Calculated properties

According to r2SCAN+rVV10, Ba2ZnBiP in #11 has a V/N of 34.5 Å³ per atom.
At the DFT-r2SCAN level, Ta3C2 in #166 shows a V/N of 12.7 Å³ per atom.
At the DFT-r2SCAN level, Sr2RuH6 in Fm-3m shows a V/N of 12.2 Å³ per atom. In the lab, Sr2RuH6 (Fm-3m) shows a volume of 12.19 Å³/atom (diffraction).
According to r2SCAN+rVV10, actinium chloride in #176 has a V/N of 28.6 Å³ per atom. When AcCl3 (P63/m) is measured, the volume is 28.74 Å³/atom (diffraction).
According to r2SCAN+rVV10, BaGaAlTe4 in #125 has a V/N of 34.8 Å³ per atom.
At the DFT-r2SCAN level, yttrium niobate in #13 shows a V/N of 12.2 Å³ per atom. In the lab, YNbO4 (C2/c) shows a volume of 12.22 Å³/atom (diffraction).
According to DFT-r2SCAN, Cu2ZnSnSe3S in #1 has a V/N of 22.2 Å³ per atom.
According to r2SCAN+rVV10, MgCd4S5 in #82 has a V/N of 24.5 Å³ per atom.
At the r2SCAN+rVV10 level, AgGa2AsSe2 in I-4m2 shows a V/N of 23.9 Å³ per atom.
According to r2SCAN+U, manganese fluorosilicate in #148 has a V/N of 11.9 Å³ per atom.
According to DFT-r2SCAN, InNbF6 in #148 has a V/N of 18.9 Å³ per atom.
According to DFT-r2SCAN, La3Ta2N5S2 in #139 has a V/N of 16.2 Å³ per atom.
According to DFT-r2SCAN, layered perovskite lanthanum dititanate in #4 has a V/N of 12.7 Å³ per atom. Experimentally, it has a volume of 12.65 Å³/atom (diffraction).
According to r2SCAN+U, MnH2CPO6 in #12 has a V/N of 10.5 Å³ per atom.
According to r2SCAN+U, Co3In2O8 in #12 has a V/N of 10.4 Å³ per atom.
According to r2SCAN+U, TiNbO4 in #12 has a V/N of 13.1 Å³ per atom.